We ran PBE+D3(BJ) on InGaSeTe (R3m) ((0001) in-plane biaxial strain of -1.5%) and found that its calculated energy band gap is 0.64 eV.
We ran DFT (PBEsol) on PbGeSiN4 (Pm) and found that its calculated energy band gap is 0.48 eV.
We ran vdW-DF-C09 on InGaN2 (P3m1) (at 8 GPa) and found that its calculated energy band gap is 0.41 eV. As measured, In0.5Ga0.5N (alloy, wurtzite, P63mc) has a band gap of 1.75 eV (film, 295 K, optical absorption).
When Mo2S2SeTe (P3m1) (+3% (0001) biaxial strain, out-of-plane dimension fixed) is calculated with GLLB-SC, the calculated energy band gap is 0.24 eV.